First-principles data

Within r2SCAN, the (100) surface of Y2MnRh5B2 (space group P4/mbm) is found to have a surface formation energy of 2.1 J/m^2.
K2ZnTe2 (potassium zinc telluride) (space group Ibam) was studied in HSE06, where its computed E_g^dir equals 3.00 eV and its computed fundamental gap including spin–orbit effects equals 2.66 eV. In the lab, it shows a band gap of 3.0 eV (powder, optical).
BaPtIn2 (space group Cmcm) was studied in r2SCAN, where its computed energy band gap equals 0.0 eV.
CoTi2Ta3O12 (space group Cmm2) was studied in r2SCAN, where its max. atomic moment equals 2.52 μB, its magnetization equals 0.00 T and its E(lowest non-FM order) − E(FM) equals -2.9 meV per magnetic atom.
GaCl3 (gallium chloride) (space group P21/c) was studied in optB86b-vdW, where its mass density equals 2.68 g/cc and its energy above the convex hull of competing phases equals -198 meV per atom. When GaCl3 (triclinic, P-1) is measured, the density is 2.47 g/cm³.
Ta3Ge (space group P4/nmm) was studied in r2SCAN, where its average volume per atom equals 17 A^3/atom.
CdZnS2 (space group Pna21) was studied in r2SCAN, where its average volume per atom equals 22 A^3/atom.
Within r2SCAN, Nb2MoGe2 (niobium molybdenum germanide) (space group P4/mbm) is found to have a mass density of 8.74 g/cc, an energy above the convex hull of competing phases of 86 meV per atom, an energy of cohesion of 5.57 eV per atom and a DOS(E_F) of 0.55 per eV per atom.
Within r2SCAN, a (0 1 3)-oriented surface of Li-Fe-Ir-Al compound LiFeIr3Al (space group Amm2) is found to have a surface formation energy of 2.6 J/m^2.
A (1 1 0)-oriented surface of CuAlF6 (copper aluminum fluoride) (space group C2/m) was studied in HSE06, with the vacuum from r²SCAN+rVV10, where its HSE06 electron affinity of the most stable surface equals 8.69 eV.
Rh2ZnB2 (rhodium zinc boride) (space group I4/mmm) was studied in revTPSS, where its enthalpy of formation equals -0.3 eV per atom.
Within r²SCAN+rVV10, MgSc2HfTe6 (magnesium scandium hafnium telluride) (space group Fdd2) is found to have an average volume per atom of 30 A^3/atom.
GdYSc3GaO6(O2)3 (space group P1) was studied in r2SCAN (remark: the magnetic order is undecided), where its net magnetization equals 0.4 μB/atom.
Within HSEsol, reidite-type HfSiO4 is found to have a computed energy band gap of 6.7 eV. In the lab, HfSiO4 (amorphous) shows a band gap of 6.0 eV.
Within r²SCAN+rVV10, a (0001)-oriented surface of BaAc2O4 (barium actinium oxide) (space group R-3m) is found to have a surface formation energy of 0.9 J/m^2.
Li4MgIn2GeTe2S6 (space group P2) was studied in r²SCAN+rVV10, where its net magnetization equals 0.0 μB/atom.
The (110) surface of Li7Ag32AuF40 (space group P4) was studied in r2SCAN, where its surface formation energy equals 0.5 J/m^2.
Within r2SCAN, NiWN2 (space group P63/mmc) is found to have an enthalpy of formation of -0.3 eV per atom.
Within r²SCAN+U, Na5TlCo2Hf2V6O24 (space group C2/c) is found to have a modulus of rigidity (G) of 39 GPa and a Young's modulus of 101 GPa.
Sc3ReC4 (scandium rhenium carbide) (space group Immm) was studied in r2SCAN, where its net magnetization equals 0.0 μB/atom.
Within r2SCAN, TaNb2O3 (space group P4/mmm) is found to have a B_0 of 268 GPa.
Ca10LaPd10F63 (calcium lanthanum palladium fluoride) (space group P3) was studied in PBEsol, where its computed energy band gap equals 1.8 eV.
Within r2SCAN, the (101) surface of Zr2N (space group P42/mnm) is found to have a work function Φ of 3.0 eV.
Within PBEsol, Hf4Ti2C2N3 (space group C2/m) is found to have a computed energy band gap of 0.0 eV.
GeSi2O6 (space group C2/c) was studied in r2SCAN, where its self-trapping energy for holes equals 0.74 eV, its position of the hole polaron level relative to the valence band edge equals 2.21 eV and its energy level above the VBM of a hole self-trapped on O equals 2.21 eV.
A (0 0 1)-oriented surface of Na-Ti-Ta-Bi compound NaTi2Ta4Bi2 (space group I4/mmm) was studied in r2SCAN, where its work function Φ equals 2.3 eV.
A neutral vacant Te site (VTe) in KLiBa2Ge4Te (space group P-42m) was studied in r²SCAN+rVV10, where its M_tot(with vacancy) − M_tot(pristine) equals 0.97 μB.
TeClF5 (space group P1) was studied in r²SCAN+rVV10, where its enthalpy of formation equals -2.0 eV per atom.
ordered In0.5Al1.5Te3 (space group P32) was studied in r²SCAN+rVV10, where its energy above the convex hull of competing phases equals 0 meV per atom.
Within r2SCAN, the Co-Ir-Zn compound Co8Ir15Zn9 (space group P-6m2) is found to have a net magnetization of 0.0 μB/atom.
the Mo-Ru compound MoRu3 (space group P63/mmc) was studied in r2SCAN, where its modulus of rigidity (G) equals 172 GPa and its Young's modulus equals 439 GPa.
Within r2SCAN, a (0 0 1)-oriented surface of Fe-Pd-Au compound FePd2Au2 (space group I4/mmm) is found to have a surface formation energy of 1.0 J/m^2.